{"formula": "KTl₂AsO₄", "sg": "No. 121", "xc": "LDA", "formation energy [eV per atom]": -1.30}
{"formula": "YHf₂Zr", "sg": "No. 25", "case": "under uniaxial strain of +2.4% in the [001] direction", "xc": "revPBE", "density of states within about 0.2 eV of the Fermi level [states/eV per atom]": 0.905, "mean Fermi velocity [10⁵ m/s]": 2.692, "energy relative to the unstrained cell [meV/atom]": 4.692, "uniaxial stress, positive in tension [GPa]": 2.456}
{"formula": "rock salt InN", "sg": "No. 225", "xc": "WC", "density of states within about 0.2 eV of the Fermi level [states/eV per atom]": 0.032}
{"formula": "SnSi₂O₆", "sg": "No. 5", "case": "under biaxial strain of -1.2% in the (100) plane", "xc": "revPBE+D3(BJ)", "electron effective mass [electron masses]": 0.58}
{"formula": "4H-SnS₂", "sg": "No. 186", "xc": "PBE+D3(BJ)", "volume [Å³ per atom]": 22.5}
{"formula": "LaMn3Si2", "sg": "P6/mmm", "xc": "SevenNet-l3i5 (machine-learned potential)", "lowest optical phonon at the zone centre (negative if imaginary) [cm⁻¹]": 65.18}
{"formula": "LaPd2", "sg": "P6/mmm", "case": "-2% biaxial strain in the (0001) plane", "xc": "PBE", "density of states within about 0.2 eV of the Fermi level [states/eV per atom]": 0.645, "mean Fermi velocity [10⁵ m/s]": 4.128, "mean in-plane stress, positive in tension [GPa]": -4.225}
{"formula": "SrTiO₃", "sg": "No. 74", "xc": "PBEsol", "volume [Å³ per atom]": 11.8, "measured": "SrTiO3 (Pm-3m): volume = 11.85 Å³/atom (diffraction)"}
{"formula": "MnFeTe₂", "sg": "No. 164", "xc": "RPBE", "magnetic moment [μB per atom]": 1.81}
{"formula": "Li", "sg": "No. 229", "case": "body-centred cubic before optimization", "xc": "PBE+D3(BJ)", "remark": "doubtful: it includes the strain energy of another functional's geometry", "energy relative to the fcc structure [meV/atom]": 6.38}
{"formula": "Cs₂MnTe₂", "sg": "No. 72", "case": "under uniaxial strain of -4.5% in the [010] direction", "xc": "r2SCAN", "largest spin moment on one atom [μB]": 4.388, "energy relative to the unstrained cell [meV/atom]": 8.155, "uniaxial stress, positive in tension [GPa]": -1.331}
{"formula": "ordered Mg₀.₇₅Zn₀.₂₅O", "sg": "No. 123", "xc": "LDA", "lattice constant a [Å]": 2.957, "lattice constant c [Å]": 8.350, "density [g/cm³]": 4.601, "mean distance to the nearest neighbour [Å]": 2.079}